Calculated properties

## cubic ZnS, at 4 GPa
DFT-PBEsol results
volume: 18.7 Å3/atom
expt.: ZnS (F-43m) at ambient pressure: volume = 19.78 Å³/atom (diffraction)

## RuNi3GeSi3 [Pm]
DFT-PBEsol results
formation energy from the elements: -0.52 eV/atom

## ordered W0.5Mo0.5S2 [P-6m2], -3% biaxial strain in the (0001) plane
DFT (LDA) results
volume: 16.2 Å3/atom

## LaAs3O8 [Cm]
DFT-PBEsol results
computed Eg: 1.94 eV

## PtPdCl8 [Imm2]
RPBE results
lowest ω_opt(Γ) (< 0 if imaginary): 24.46 cm-1

## Mn2InSb [P-6m2]
DFT-PBE results
DOS within ~0.4 eV of EF: 0.707 states/eV per atom
spin polarization ratio near the Fermi energy: -16.61 %
maximum local spin moment: 2.364 Bohr magnetons

## YSc2InN4 [R-3m]
WC results
computed Eg: 0.64 eV

## TiN [P63/mmc]
DFT-PBE results
remark: doubtful
average Fermi velocity: 3.673 10⁵ m/s

## 1T-WS2 [P-3m1], at 1 GPa
GFN1-xTB (tight binding) results
DOS within ~0.2 eV of EF: 0.368 states/eV per atom
average Fermi velocity: 4.481 10⁵ m/s
enthalpy difference with respect to the 2H (trigonal prismatic) structure: 257.0 meV per atom

## BaCdF2Cl2 [R-3m]
DFT-PBEsol results
remark: without LO-TO splitting
highest Γ-point phonon frequency: 323 cm-1

## Ta6AlSnC4 [P-6m2]
DFT-r2SCAN results
formation energy from the elements: -0.59 eV/atom

## WTa [Cmmm]
MACE-MPA-0 (machine-learned potential) results
volume: 17.0 Å3/atom